First-principles data

AuCu<sub>2</sub>In<sub>2</sub> (P3m1), (10-10) plane strained biaxially by +2%, remaining dimensions unchanged / DFT (r2SCAN) / calculated bandgap: 0.00 eV
Sn (Imma) / RPBE / calculated bandgap: 0.00 eV [lab value: Sn (α (gray tin)): band gap = 0.0 eV]
Se<sub>5</sub>Te (C2), +2.4% isotropic strain within the (001) plane / DFT-PBEsol / calculated bandgap: 0.34 eV
Mo<sub>3</sub>Ta<sub>2</sub>W<sub>2</sub> (C2/m), -0.8% isotropic strain within the (001) plane / BLYP / calculated bandgap: 0.00 eV
Li2CuAl3O6 (C2/m) / DFT-PBEsol / calculated bandgap: 2.25 eV
SeZn / hybrid DFT (HSE06) / calculated bandgap: 2.44 eV [lab value: band gap = 2.82 eV (zincblende, direct)]
Sc2GaY2N5 (I4/mmm), +1% uniaxial strain along [100] / DFT-PBEsol (remark: doubtful: the gap is so narrow that the bands may be crossed or inverted) / calculated bandgap: 0.10 eV
CdO (Fm-3m), at 8 gigapascals / DFT (LDA) / calculated bandgap: 0.00 eV [lab value: CdO (Fm-3m): optical gap = 2.29 eV (polycrystal, direct, Burstein-shifted, electron concentration 0.9 to 1.6e20 cm-3, photocurrent quantum yield spectra)]
AlB<sub>5</sub>N<sub>6</sub> (Amm2), at 8 gigapascals / r2SCAN+rVV10 / calculated bandgap: 2.06 eV
cubic perovskite MgO<sub>3</sub>Ti / GW (G0W0 from PBEsol) / calculated bandgap: 2.58 eV [lab value: MgO3Ti (R-3): band gap = 3.7 eV (298 K)]
ZrHfO4 (P21/c), on the lattice of ZrTiO4 / DFT (LDA) / calculated bandgap: 3.90 eV
Sn2Ge2SSe3, sheet, +0.5% biaxial strain in its plane / HSEsol / calculated bandgap: 1.39 eV
Ag<sub>2</sub>Cu<sub>2</sub>O<sub>6</sub>Te (C2/m) / DFT-PBEsol / calculated bandgap: 0.50 eV
MgCd4Zn3O8 (Pm) / HSE06@PBE / calculated bandgap: 1.80 eV
B20 CoGe (P213), at 8 GPa / WC / calculated bandgap: 0.00 eV [lab value: CoGe (P213) at ambient pressure: band gap = 0 eV (metallic, no gap)]
LiPSr (P-62m), constrained to the LiBaP lattice / GW (G0W0 from PBE) / calculated bandgap: 2.19 eV